When a sheet of HfSSe [C2/m] (2 layers) is calculated with PBE+D3(BJ), the E_vac − E_VBM is 5.67 eV.
We ran PBEsol on a (001) film of AlTaO4 (about 10 Å thick, with Te for the outermost O) and found that its E_vac − E_VBM is 4.57 eV.
When Mn at the Zr position in ZrTaC₂ [No. 166] (1 of 7 replaced) is calculated with PBE, the near-Fermi-level density of states (DOS, window half-width ≈ 0.4 eV) is 0.335 states/eV per atom, the spin polarization near EF is 8.18 %, the total magnetization of the cell is 2.7 μ_B and the maximum atom-resolved spin moment is 2.676 μ_B.
We ran PBE on Nb at the Os position in Li₂PtOsO₆ [No. 148] (1 of 4 replaced) (remark: doubtful) and found that its energy of substitution is -5.60 eV.
We ran PBEsol on Ge substituting for As in SrAs2O6 [P-31m] (1 in 6) and found that its total magnetization of the cell is 0.999 μ_B and its maximum atom-resolved spin moment is 0.074 μ_B.
When the (001) surface of LaNbO4 [I41/a] (8.6 Å film) is calculated with optB88-vdW, the calculated Eg^dir is 3.848 eV. Experiment gives LaNbO4 (C2/c) an optical gap of 4.35 eV (from a fit that allows for excitons, at an unstated temperature, by diffuse reflectance, on a powder).
When the (001) surface of Pt2Mo-type VNi₂ [No. 71] (thickness t = 18.8 Å) is calculated with r²SCAN, the E_vac − EF is 4.95 eV.
When the (111) surface of Cs2SnI6 [Fm-3m] (7.0 Å film) is calculated with PBE0@PBE, the calculated bandgap energy is 2.19 eV.
We ran PBEsol on the (001) surface of Ta₂MoSi₆ [No. 21] (thickness t = 13.1 Å) and found that its γ_surf is 2.51 J/m^2.
When the (112̄0) surface of ordered Sc₀.₅Ga₀.₅N [No. 156] (thickness t = 8.4 Å) is calculated with LDA, the conduction band minimum below the vacuum level is 2.59 eV.
When the (11-20) surface of HgZnSeTe [P3m1] (6.5 Å film) is calculated with LAK, the calculated bandgap energy is 1.69 eV.
We ran GFN1-xTB (tight binding) on B at the C position in Si₃C [No. 160] (11.1% B doping) (remark: doubtful: it relaxed to a cell whose proportions differ from the given one's by over 8%) and found that its near-Fermi-level density of states (DOS, window half-width ≈ 0.4 eV) is 0.129 states/eV per atom.